DFT results

AM05 predicts that orthorhombic ordered MgZnSn₀.₅Si₀.₅O₄ (Imm2) has a formation energy per atom of -2.15 eV/atom.

PBE gives S replacing Br (SBr) in cubic GaLa₃Br₃ (Pm3̄m) (1 in every 12 substituted) a cell length a of 6.128 Å, an average distance from the dopant site to its 4 nearest neighbors of 2.895 Å and a change in cell volume per atom of -0.725 %.

r²SCAN predicts that the (112̄0) surface of rhombohedral ordered Cd₀.₅Zn₀.₅Se (R3m) (d_slab = 4.1 Å) has an electron affinity of 3.52 eV.

HSE06@PBE predicts that cubic Cs₂TeCl₆ (Fm3̄m) has a calculated E_gap of 3.16 eV. In experiments on Cs2TeCl6 (Fm-3m), the optical gap is 3.15 eV (powder, 300 K, UV-vis absorption).

HSE06@PBE predicts that the (101̄0) surface of wurtzite GaP (d_slab = 10.1 Å) has a calculated E_gap of 2.21 eV. When GaP (P63mc) is measured, the band gap is 2.19 eV (nanostructure, film, 10 K, photoluminescence excitation).

MACE-MPA-0+D3(BJ) (machine-learned potential) gives tetragonal ordered Ba₂.₅Ca₀.₅NSb (I4/mmm) a formation energy per atom of -0.88 eV/atom.

r²SCAN predicts that the (110) surface of 3C-SiC (F4̄3m) (slab thickness 6.2 Å, H-passivated) has a VBM depth below vacuum of 5.36 eV.

PBEsol gives a neutral Rh self-interstitial (Rhᵢ) in Rh (27-atom supercell, elemental reference states) an E_form of 8.43 eV.

LDA predicts that the (100) surface of tetragonal RuPbO₄ (P4̄2₁m) (d_slab = 7.1 Å) has a N(E) within ~0.2 eV of E_F of 0.410 states/eV per atom.

PBEsol predicts that SnSi2O6 (C2) has a mean high-frequency relative permittivity of 2.828 and an isotropically averaged refractive index n(λ → ∞) of 1.681.

PET-MAD-S 1.6 (machine-learned potential) predicts that cubic Ta (Im3̄m) has a G_Hill of 35.75 GPa, a Young's modulus (Voigt–Reuss–Hill average) of 98.62 GPa, a second-order elastic constant C11 of 166.5 GPa, a second-order elastic constant C12 of 121.1 GPa, a second-order elastic constant C44 of 48.48 GPa and a ν_H of 0.379. When it is measured, the shear modulus is 69.3 GPa (ultrasonic interferometry at room temperature), the Young's modulus is 185 GPa (annealed), the C11 is 260.2 GPa (bcc, 298 K), the C12 is 156 GPa (single crystal, 298 K), the C44 is 81.82 GPa (single crystal, 300 K) and the Poisson's ratio is 0.342 (bcc, 298 K).

TPSS predicts that N replacing O (NO) (next to 1 W) in tetragonal WO₃ (P4̄2₁m) (doped with 8.33% nitrogen) has a calculated HOMO-LUMO energy gap ΔE_HL of 0.000 eV.

HSE06 predicts that the (001) surface of laurite (RuS₂) (d_slab = 5.6 Å) has an electron affinity of 3.65 eV.

r²SCAN gives neutral interstitial O (Oᵢ) in rhombohedral Hf₅CN₄ (R3̄m) (30-atom supercell) a N(E) within ~0.4 eV of E_F of 0.215 states/eV per atom.

LDA predicts that the (11-20) surface of NaSbTe2 (R-3m) (8.7 Å film) has a VBM depth below vacuum of 4.80 eV.

PBE predicts that the (110) surface of Zr5CN4 (I4/mmm) (6.9 Å film) has a N(E) within ~0.2 eV of E_F of 0.266 states/eV per atom.